Calculated properties

Within optPBE-vdW, MgCu4Zn2Ga (P4/mmm) is found to have a volume of 13.9 Å³ per atom.
Within GGA-PBEsol, Ti6MoWGe4 (C2/m) is found to have a volume of 15.1 Å³ per atom.
ZrNb2TaS8 (P3m1) was studied in r2SCAN+D3(BJ), where its volume equals 20.3 Å³ per atom.
CoSn2 (I4/mcm) was studied in CHGNet 0.3.0 (machine-learned potential), where its volume equals 18.9 Å³ per atom. In the lab, it shows a volume of 18.42 Å³/atom (diffraction).
Na2YBiO4 (P2/m) (at 5 GPa) was studied in r²SCAN, where its volume equals 13.6 Å³ per atom.
La2CdSi (Pmmm) was studied in r²SCAN, where its volume equals 27.7 Å³ per atom.
Within GGA-PBEsol, GaTiO (P4/nmm) is found to have a volume of 13.6 Å³ per atom.
MgCa2F6 (P-31m) (uniaxial [0001] strain of -3%) was studied in PET-OMat-S (machine-learned potential), where its volume equals 13.8 Å³ per atom.
Within HSE, Mn2Fe4Al3In3 (I4/mmm) is found to have a volume of 16.5 Å³ per atom.
YSH (P63/mmc) (-2% biaxial strain in the (11-20) plane) was studied in PET-OMat-S (machine-learned potential), where its volume equals 14.7 Å³ per atom.
Within SCAN, KIBr2 (R-3m) is found to have a volume of 36.1 Å³ per atom.
Within HSE, Pd5In (P-6m2) is found to have a volume of 16.1 Å³ per atom.
Ag2GaAlSe4 (I-4) was studied in r²SCAN, where its volume equals 24.7 Å³ per atom.
Within r2SCAN+SOC, TiMo2RuN2 (Imm2) is found to have a volume of 11.7 Å³ per atom.
Na2LiAu3C6 (R32) was studied in MS2, where its volume equals 19.4 Å³ per atom.
Ba2FeO2F2 (I4/mmm) was studied in PET-OMat-S (machine-learned potential), where its volume equals 18.0 Å³ per atom.
Within PET-MAD-S 1.6 (machine-learned potential), RbCsSc2Se4 (P-6m2) is found to have a volume of 28.4 Å³ per atom.
W2TiMoTe8 (P-6m2) (uniaxial [11-20] strain of -0.75%) was studied in r2SCAN+rVV10, where its volume equals 26.1 Å³ per atom.
Within MACE-MPA-0 (machine-learned potential), CsGaSe2 (C2/c) (at 1.5 GPa) is found to have a volume of 33.2 Å³ per atom.
Within r²SCAN, BaSrSn2N4 (I-4) (uniaxial [110] strain of -0.5%) is found to have a volume of 17.8 Å³ per atom.
Zr3AuAl3Si2 (P-62m) was studied in HSE, where its volume equals 17.3 Å³ per atom.
Within PET-OMat-S (machine-learned potential), ordered Ba0.8Sr0.2Te (I4/mmm) is found to have a volume of 43.3 Å³ per atom.
Within GGA-PBEsol, TiVInC (P63mc) is found to have a volume of 13.8 Å³ per atom.
MoSiGe (P3212) (+1.5% biaxial strain parallel to (0001)) was studied in HSE, where its volume equals 14.3 Å³ per atom.